DFT results

According to Boltzmann equation in the hybrid HSE06, monoclinic ZnBe2Te3 [Cc] has a coherence fraction κ_C/κ_L at 300 K (HSE06, BTE) of 0.56 %, a ratio of largest to smallest principal lattice thermal conductivity at 300 K from the phonon Boltzmann equation at the HSE06 level of 1.13, a min. principal κ_L (300 K, BTE, HSE06) of 16.85 W/mK, an avg. phonon linewidth/frequency (300 K, BTE, HSE06) of 0.49 % and a HSE06 lattice thermal conductivity κ_lat at 300 K, averaged over x, y and z of 18.07 W/mK.

Experiment gives BaTi2O5 (C2) a volume of 12.70 Å³/atom (293 K, diffraction). At the r2SCAN level, orthorhombic BT2 [Pnma] shows an atomic volume of 13.8 A^3/atom.

At the r²SCAN+rVV10 level, the (010) surface of CaY2Ge4O12 [Cmme] (remark: may be polar) shows a surface formation energy of 1.60 J m-2.

According to HSE06, orthorhombic HgTa2O6 [Pbcn] has a BTE-calculated κ_latt in the direction of easiest heat flow at 300 K (DFT-HSE06) of 2.93 W/mK.

According to r²SCAN+rVV10, triclinic AuI2 [P-1] has a total magnetic moment per atom of 0.00 μB per atom.

According to r²SCAN+rVV10, trigonal Te [P3121] has a fraction of the positive contribution to thermal expansion canceled by modes with negative Grüneisen parameters at 300 K (r2SCAN) of 11 %.

According to AMSET (on r²SCAN's bands), cubic RhAsS [P213] has a photodiode electron mobility μ_n of 54.2 cm² V⁻¹ s⁻¹ and a photodiode hole mobility μ_h of 385.5 cm² V⁻¹ s⁻¹.

According to r²SCAN+rVV10, from the optical spectrum, Ga3S4 [P-43m] has a Drude plasma frequency of 3.52 eV.

According to phonons at Γ and the response to a field (r²SCAN), hexagonal InAlO3 [P63/mmc] has a static permittivity entered in the AMSET transport calculation of 9.9 and an effective polar phonon frequency in energy units of 81 meV.

According to r2SCAN, orthorhombic AgMg2InSe4 [Pmn21] has a crystallographic density D_x of 4.49 g/cm³, a ΔE vs. competing phases of 7 meV per atom and a cohesive energy E_c of 3.35 eV atom⁻¹.

According to r2SCAN, tetragonal Na2HgO2 [I4/mmm] has an enthalpy of formation of -1.21 eV atom⁻¹.

At the r²SCAN+U level, Li4Mn3Fe3Sb2O16 [P1] shows a shear modulus G of 73 GPa and a Young modulus of 188 GPa.

At the G0W0 with the Wannier-Mott model (from r²SCAN) level, Mg3ZnSe4 [P-43m] (remark: with the binding by the Wannier-Mott model) shows a computed optical gap E_opt from G_0W_0 plus the Bethe-Salpeter equation of 3.92 eV and an energy of the lowest-lying direct excitonic state at the G₀W₀+BSE level of 3.92 eV.

At the PBEsol level, a (151)-oriented orthorhombic V3Cr2B6 surface [Cmmm] (nonmagnetic calculation) shows a surface formation energy of 3.46 J m-2.

At the Boltzmann equation in r²SCAN+rVV10 level, Cd3Zn2TeSe4 [Imm2] shows a fractional contribution of intermode tunnelling to κ_ph at T = 300 K from the phonon Boltzmann equation in r2SCAN of 4.61 %, a lattice thermal conductivity anisotropy ratio κ_max/κ_min at 300 K (BTE, r2SCAN) of 1.35, a r2SCAN BTE phonon thermal conductivity κ_ph in the direction of poorest heat conduction at 300 K of 2.60 W/mK, an average phonon linewidth-to-frequency ratio at 300 K from the Boltzmann transport equation with r2SCAN of 2.32 % and a BTE-calculated mean phonon thermal conductivity κ_ph at 300 K using the r²SCAN functional of 2.97 W/mK.

According to phonons alone in r²SCAN, at 300 K, YAlGe [Cmcm] has a r2SCAN electron mean free path at 300 K of 12.7 nm.

At the r²SCAN+rVV10 level, tetragonal Hf2NbTc3 [P4/mmm] shows a total magnetic moment per atom of 0.00 μB per atom.

According to r2SCAN, a (011)-oriented orthorhombic RbSr2BiO5 surface [Immm] (alt. termination) (remark: may be polar) has a surface formation energy of 0.96 J m-2.

At the an independent-particle absorption spectrum (r²SCAN, shifted to HSE06's gap) level, orthorhombic In8SiO14 [Pmc21] shows a computed absorption onset offset E_onset − E_g of 0.23 eV, an optical birefringence at 589 nm of 0.003 and a RI at 589 nm of 1.95.

According to r2SCAN, Ba4Mo3O10 [I4/mmm] has an enthalpy of formation of -2.68 eV atom⁻¹.

According to Meep, on r²SCAN, monoclinic Sr3RuO6 [P21/c] has a wire-grid polarizer extinction ratio at 248 nm of 1.5 dB and a WGP transmittance at 248 nm of 94 %.

At the HSE06 level, monoclinic Tl3S2 [Pm] shows a computed electronic band gap of 0.50 eV.

At the r2SCAN level, trigonal Mg4Sb2O9 [P-3c1] shows a total magnetic moment per atom of 0.00 μB per atom.

At the r²SCAN+rVV10 level, monoclinic AgZnGaS3 [P21] shows a pressure dependence of the mean index of refraction d⟨n⟩/dP of 2.15 10⁻³ per GPa, a maximum stress-optic coefficient of 26.51 per TPa, a maximum M_2 (longitudinal acoustic mode) of 4.17 10⁻¹⁵ s³/kg and a largest Brillouin scattering figure of merit n⁷p²/ρv of 232 10⁻⁹ m² s/kg.